Task: estimate the r2SCAN result for NaCl-type SnSb.
Answer: lattice parameter a 6.141 angstrom, density 6.897 g/cm³ and avg. NN distance rNN 3.070 angstrom
In experiments on SnSb (Fm-3m), a = 6.142 Å (cubic B1) and the density is 6.94 g/cm³ (B1).

Task: estimate the PBEsol result for intermetallic CoTi (#221).
Answer: average volume per atom 13 A^3/atom

Task: estimate the PBE result for alpha-CaF2 (+0.5% equibiaxial strain in (001)).
Answer: average volume per atom 14 A^3/atom
Measurements on unstrained CaF2 (Fm-3m) find a volume of 13.58 Å³/atom (diffraction).

Task: estimate the rev-vdW-DF2 result for WPH (P-6m2).
Answer: DOS within ~0.2 eV of EF 0.278 states/eV per atom

Task: estimate the PBE result for Nb2WCN2 (P3m1) (+1.6% uniaxial strain along [0001]).
Answer: computed energy band gap 0.0 eV

Q: What does PET-MAD-S 1.6 (machine-learned potential) give for Mo3Ag (P2/m) (+3% uniaxial strain along [100])?
A: The average volume per atom is 16 A^3/atom.

Q: What does SCAN give for ordered Sn0.5Si0.5C (#186) (uniaxial ε_[0001] = -1.5%, ε⊥ = 0) (remark: doubtful: it includes the strain energy of another functional's geometry)?
A: The energy difference ΔE with respect to the unstrained lattice is -0.601 meV per atom.

Q: What does PBEsol give for CoPt2Si6 (I4/mmm)?
A: The E_f is -0.5 eV/atom.

Task: estimate the GFN1-xTB (tight binding) result for Bi2Se3 (Pnma) (+2% biaxial strain in the (100) plane).
Answer: average volume per atom 26 A^3/atom
Measurements on unstrained Bi2Se3 (Pnma) find a volume of 28.11 Å³/atom (diffraction).

Q: What does PET-OMAD-S (machine-learned potential) give for a two-dimensional structure of zirconium telluride ZrTe2 (in-plane strain: +3%, biaxial) (remark: without LO-TO splitting)?
A: The maximum zone-center phonon frequency (no LO-TO splitting) is 213 cm-1.

Q: What does PET-OMat-S (machine-learned potential) give for the iron zinc oxide Fe5ZnO8 (#216) (uniaxial strain ε = +2.4% along [110])?
A: The energy difference ΔE with respect to the unstrained lattice is 3.201 meV per atom and the applied uniaxial stress (σ > 0 for tension) is 3.717 GPa.

Q: What does SevenNet-l3i5 (machine-learned potential) give for BaZn4Si3 (P4/mmm)?
A: The average volume per atom is 19 A^3/atom.